First-principles data

| formula | space group | theory | result | experiment |
|---|---|---|---|---|
| Zn<sub>2</sub>Y<sub>5</sub> | C2/c | DFT-r2SCAN | calculated band gap 0.00 eV | - |
| Pd<sub>2</sub>Sr<sub>3</sub>P<sub>3</sub> | P-62m | DFT-r2SCAN | smallest eigenvalue of the plasma frequency tensor 1.92 eV; second-highest principal plasma energy divided by the highest 1; α<sub>sol</sub> (flat surface) 56 %; daylight transmittance at a film thickness of 10 nm 55 %; plasmonic figure of merit −ε′/ε″ at 633 nm 0.00; reflectance (633 nm) 19 % | - |
| 14H-SiC | P3m1 | DFT-r2SCAN | K<sub>0</sub> 228 GPa | SiC (zinc blende (3C, beta), F-43m): bulk modulus = 225 GPa (quoted earlier experiment) |
| Ti<sub>6</sub>ON<sub>5</sub> | C2/m | DFT-r2SCAN | smallest principal value of the plasma frequency tensor 4.04 eV; plasma frequency maximized over polarization directions 5.27 eV; unscreened plasma frequency along a 5.17 eV; plasma energy along the b direction 5.27 eV; c-axis plasma energy ħω_p 4.22 eV; v<sub>F</sub> (rms) 4.15 10⁵ m/s | - |